Computed values

[HISS] CdHg2Zn2Se5 [Imm2, #44], (010) facet, t_film = 6.3 Å: calculated band-gap energy = 2.03 eV
[WC] MnFeAl2 [Fm-3m, #225], (110) facet, t_film = 8.2 Å: calculated band-gap energy = 0.00 eV
[HSE06] RbNaS [P4/nmm, #129], (100) facet, t_film = 7.0 Å: calculated band-gap energy = 2.50 eV
[TASK] Li2Ba2SbBi [P-6m2, #187], (11-20) facet, t_film = 9.8 Å: calculated band-gap energy = 1.89 eV
[HSE06] NdZnAsO [P4/nmm] (remark: doubtful): calculated band-gap energy = 1.55 eV [measured: optical gap 1.9 eV (roughly, at an unstated temperature, by optical measurement)]
[r2SCAN+rVV10] GaAlPSb [Cm, #8], (010) facet, t_film = 10.2 Å: calculated band-gap energy = 1.12 eV
[HSE06] Sr2Sc2Ag2Te3Se3 [Amm2, #38]: calculated band-gap energy = 1.37 eV
[HSE06+D3(BJ)] Fe3GeTe2 [P6_3/mmc, #194], nanosheet, layer count 2: calculated band-gap energy = 0.00 eV
[LDA] Mg2ZnO3 [Ama2], (010) surface, 7.9 Å film: calculated band-gap energy = 2.32 eV
[HSE06] Y2PtIn [P4/mmm, #123], (110) facet, t_film = 12.5 Å: calculated band-gap energy = 0.00 eV
[r2SCAN] HfNiAuAl [P-3m1, #164], (10-10) facet, t_film = 11.0 Å: calculated band-gap energy = 0.00 eV
[HSE06] TiCoAl [Cmcm, #63], (001) facet, t_film = 4.0 Å: calculated band-gap energy = 0.00 eV
[rev-vdW-DF2] Sc8Pt4Cu2ZnCd [P2/m, #10]: calculated band-gap energy = 0.00 eV
[rev-vdW-DF2] AuAg [Pmma, #51], (110) facet, t_film = 12.2 Å: calculated band-gap energy = 0.00 eV
[HSE06] Pb2RuBiO6, thin (001)-oriented layer, film thickness ~8 Å, plane indexed on the ordered lattice, Sn replacing the outermost Pb atoms (remark: doubtful): calculated band-gap energy = 1.23 eV
[r2SCAN] Hf2VN2 [C2/m, #12]: calculated band-gap energy = 0.00 eV